The (110) surface of InBTeF4 in F-43m (5.4 Å film) was studied in r2SCAN+SOC (remark: doubtful: the cells may differ in a second way, such as a distortion that only some of them made, so their differences needn't come from the stated change), where its electron affinity equals 7.33 eV.

Within PBEsol, scheelite-type lead tungstate in I41/a, #88 is found to have a volume of 14.8 Å³ per atom. Experimentally, it has a volume of 15.28 Å³/atom (diffraction).